Computed values

MgCd2S2Te (space group P3m1) (+3% biaxial strain in the (0001) plane) was studied in r2SCAN, where its average volume per atom equals 28.6 A^3/atom.
Within PBEsol+D3, Cu₂LiKBr₄ (space group #23) (uniaxial strain ε = -0.5% along [010]) is found to have an average volume per atom of 24.3 A^3/atom.
NbNiP₂ (space group #194) was studied in SevenNet-l3i5 (machine-learned potential), where its average volume per atom equals 14.1 A^3/atom. Experiment gives NbNiP2 (Pnma) a volume of 13.78 Å³/atom (diffraction).
Pt₃NiTi (space group #8) was studied in PBEsol, where its average volume per atom equals 14.1 A^3/atom.
Cd₄MgS₂Se₃ (space group #44) (under biaxial strain of +1.5% in the (001) plane) was studied in r2SCAN, where its average volume per atom equals 27.0 A^3/atom.
D022 Pd₃Ta was studied in HSE06, where its average volume per atom equals 15.1 A^3/atom. Experiment gives it a volume of 15.01 Å³/atom (diffraction).
Within LDA, L12 PtFe₃ (remark: doubtful) is found to have an average volume per atom of 11.0 A^3/atom. Experimentally, PtFe3 (Pm-3m) has a volume of 12.97 Å³/atom (diffraction).
KCdI2Br (space group P4/mmm) was studied in PET-MAD-S 1.6 (machine-learned potential), where its average volume per atom equals 38.4 A^3/atom.
SnCuLiMgS₄ (space group #82) was studied in r2SCAN, where its average volume per atom equals 21.3 A^3/atom.
Within r2SCAN, AlRbAsH (space group #156) is found to have an average volume per atom of 23.0 A^3/atom.
Within PET-OMat-S (machine-learned potential), Rh₂CuTi₃ (space group #123) is found to have an average volume per atom of 14.8 A^3/atom.
Within HSE06, barium metastannate (space group #74) is found to have an average volume per atom of 14.0 A^3/atom. In the lab, BaSnO3 (Pm-3m) shows a volume of 13.87 Å³/atom (diffraction).